{"formula": "S1 Se1 Sn1", "case": "2D sheet", "xc": "DFT-LDA", "remark": "without LO-TO splitting", "highest zone-center phonon frequency [cm-1]": 344}
{"formula": "Na1 O4 V1 Zn1", "sg": "Cmcm, No. 63", "xc": "PET-OMat-S (machine-learned potential)", "remark": "without LO-TO splitting", "highest zone-center phonon frequency [cm-1]": 868}
{"formula": "C1 Nb1 Ta1", "sg": "P-3m1, No. 164", "xc": "MACE-MPA-0 (machine-learned potential)", "remark": "without LO-TO splitting", "highest zone-center phonon frequency [cm-1]": 564}
{"formula": "vacancy-ordered double perovskite K2PtBr6", "sg": "Fm-3m, No. 225", "case": "under biaxial strain of +3% in the (001) plane, other dimensions fixed", "experiment": "unstrained K2PtBr6 (cubic, Fm-3m): highest zone-centre phonon = 251 cm⁻¹ (powder, infrared and INS)", "xc": "DFT-LDA", "remark": "without LO-TO splitting", "highest zone-center phonon frequency [cm-1]": 243}
{"formula": "ordered Ge0.5Si2.5N4", "sg": "I-4, No. 82", "xc": "r²SCAN", "remark": "without LO-TO splitting", "highest zone-center phonon frequency [cm-1]": 956}
{"formula": "C11b WSi2", "experiment": "WSi2 (I4/mmm): highest zone-centre phonon = 450 cm⁻¹ (film, Raman scattering)", "xc": "MACE-MPA-0 (machine-learned potential)", "remark": "without LO-TO splitting", "highest zone-center phonon frequency [cm-1]": 407}
{"formula": "Ge2SSe", "sg": "R-3m", "xc": "GGA-PBE", "remark": "without LO-TO splitting", "highest zone-center phonon frequency [cm-1]": 191}
{"formula": "Ag1 In1", "sg": "C2/m, No. 12", "xc": "r²SCAN", "remark": "without LO-TO splitting", "highest zone-center phonon frequency [cm-1]": 157}
{"formula": "Ag2 O2 Pd1", "sg": "Immm, No. 71", "case": "at 4 GPa", "xc": "r²SCAN", "remark": "without LO-TO splitting", "highest zone-center phonon frequency [cm-1]": 483}
{"formula": "Hf1 O6 Sr2 Ti1", "sg": "Pmm2, No. 25", "xc": "SevenNet-l3i5 (machine-learned potential)", "remark": "without LO-TO splitting", "highest zone-center phonon frequency [cm-1]": 741}
{"formula": "MgCd2ZnO4", "sg": "P3m1", "xc": "SevenNet-l3i5 (machine-learned potential)", "remark": "without LO-TO splitting", "highest zone-center phonon frequency [cm-1]": 557}
{"formula": "Al1 N1", "sg": "P6_3/mmc, No. 194", "case": "-0.75% uniaxial strain parallel to [11-20]", "experiment": "Al1 N1 (F-43m): highest zone-centre phonon = 646 cm⁻¹ (film, infrared spectroscopic ellipsometry)", "xc": "MEAM (force field)", "remark": "without LO-TO splitting", "highest zone-center phonon frequency [cm-1]": 722}
{"formula": "YAlN2", "sg": "R-3m", "xc": "MACE-MPA-0 (machine-learned potential)", "remark": "without LO-TO splitting", "highest zone-center phonon frequency [cm-1]": 654}
{"formula": "Ir3 Nb1", "sg": "Pm-3m, No. 221", "xc": "r²SCAN", "remark": "without LO-TO splitting", "highest zone-center phonon frequency [cm-1]": 169}
{"formula": "As2 B2 In2 P1 Sb1", "sg": "Pmm2, No. 25", "xc": "PET-OMat-S (machine-learned potential)", "remark": "without LO-TO splitting", "highest zone-center phonon frequency [cm-1]": 538}
{"formula": "Si3Ge5", "sg": "Pmm2", "xc": "GFN1-xTB (tight binding)", "remark": "without LO-TO splitting", "highest zone-center phonon frequency [cm-1]": 403}
{"formula": "rock salt TaC", "sg": "Fm-3m, No. 225", "xc": "DFT-LDA", "remark": "without LO-TO splitting", "highest zone-center phonon frequency [cm-1]": 575}
{"formula": "O6 Pt1 S1 Sr2", "sg": "C2/m, No. 12", "xc": "SevenNet-l3i5 (machine-learned potential)", "remark": "without LO-TO splitting", "highest zone-center phonon frequency [cm-1]": 724}
{"formula": "In1 N3 Sc2", "sg": "P-3m1, No. 164", "case": "ε_biax = +2% in the (10-10) plane", "xc": "r²SCAN", "remark": "without LO-TO splitting", "highest zone-center phonon frequency [cm-1]": 631}
{"formula": "YAlO3", "sg": "R-3c", "case": "+1% uniaxial strain along [0001]", "xc": "GGA-PBEsol", "remark": "without LO-TO splitting", "highest zone-center phonon frequency [cm-1]": 757}
{"formula": "chalcopyrite CdSiAs2", "xc": "GGA-PBEsol", "remark": "without LO-TO splitting", "highest zone-center phonon frequency [cm-1]": 381}
{"formula": "Ag1 Cu1 In1 Pd1", "sg": "F-43m, No. 216", "xc": "MACE-MPA-0 (machine-learned potential)", "remark": "without LO-TO splitting", "highest zone-center phonon frequency [cm-1]": 158}
{"formula": "ordered W0.5Mo0.5S2", "sg": "P-6m2, No. 187", "case": "at 1.5 GPa", "xc": "PBE+D3(BJ)", "remark": "without LO-TO splitting", "highest zone-center phonon frequency [cm-1]": 471}
{"formula": "ordered AlSb0.75P0.25", "sg": "P-43m, No. 215", "xc": "PET-OMAD-S (machine-learned potential)", "remark": "without LO-TO splitting", "highest zone-center phonon frequency [cm-1]": 362}